As measured, LiNbO3 (R3c) has a band gap of 4.09 eV (UV absorption edge). HSE06@PBE predicts that ilmenite-type lithium niobate (R-3) has a theoretical band gap of 5.91 eV.